Simulation summary

AlInPAs (Pmm2) by PW91 => calculated smallest direct gap 0.802 eV
MoWS2Se2 (P3m1), under biaxial strain of -0.5% in the (0001) plane by PBE+D3(BJ) => mean electron effective mass 0.50 m_e
GaZnNi2 (Pmm2) by DFT (PBE) => calculated band gap 0.00 eV
AlIr2Si2 (P-3m1) by DFT (PBE) (remark: doubtful: it includes the strain energy of another functional's geometry) => formation energy -0.56 eV/atom
Sn2Ge2SeS2Te (Pm), +0.8% uniaxial deformation along [001] by rev-vdW-DF2 => hole mass (harmonic mean over directions) 0.421 m_e, energy relative to the unstrained cell 0.183 meV/atom, uniaxial stress, positive in tension 0.358 GPa
Ti2InKO6 (P4/mmm), P = 5 GPa by r2SCAN meta-GGA => volume 11.3 Å³/atom
Zn3CdS4 (P3m1), +3% (0001) biaxial strain, out-of-plane dimension fixed by PET-OMat-S+D3(BJ) (machine-learned potential) => energy relative to the unstrained cell 17.59 meV/atom, mean in-plane stress, positive in tension 4.219 GPa
CuAu-type GaInP2 by r2SCAN meta-GGA => shear modulus (Hill average) 43.49 GPa, Young's modulus (Hill average) 109.7 GPa, elastic constant C11 142.3 GPa, elastic constant C12 29.08 GPa, elastic constant C13 57.06 GPa
GaBS2 (P-6m2), +2.4% (0001) biaxial strain, out-of-plane dimension fixed by DFT-LDA => energy relative to the unstrained cell 12.15 meV/atom, mean in-plane stress, positive in tension 5.059 GPa
MoWSe4 (P-3m1), P = 3 GPa by GFN1-xTB (tight binding) => volume 18.3 Å³/atom
AlGaIn2N4 (Pm) by HSE06@PBE => calculated smallest direct gap 1.836 eV
MoW (R-3m) by WC => density of states within about 0.4 eV of the Fermi level 0.569 states/eV per atom
ZnFeAsCl (Cm), under biaxial strain of -1.2% in the (001) plane by PBE+D3(BJ) => net magnetic moment 0.00 μB/atom
Zn2As3I (C2/c), +1.5% uniaxial deformation along [010] by DFT (PBE) => energy relative to the unstrained cell 0.928 meV/atom, uniaxial stress, positive in tension 0.891 GPa
Janus SnSSe by GW (G0W0@LDA) => calculated band gap 1.15 eV; vs measured: SnSSe (alloy, P-3m1): band gap = 1.59 eV (nanostructure, diffuse reflectance)
Sc2MnMg (Pmm2), P = 8 GPa by DFT (PBEsol) => lattice constant a 2.888 Å, lattice constant b 4.479 Å, lattice constant c 5.430 Å, density 3.998 g/cm³, mean distance to the nearest neighbour 2.767 Å, mean distance from the Mn site to its 12 nearest neighbours 2.904 Å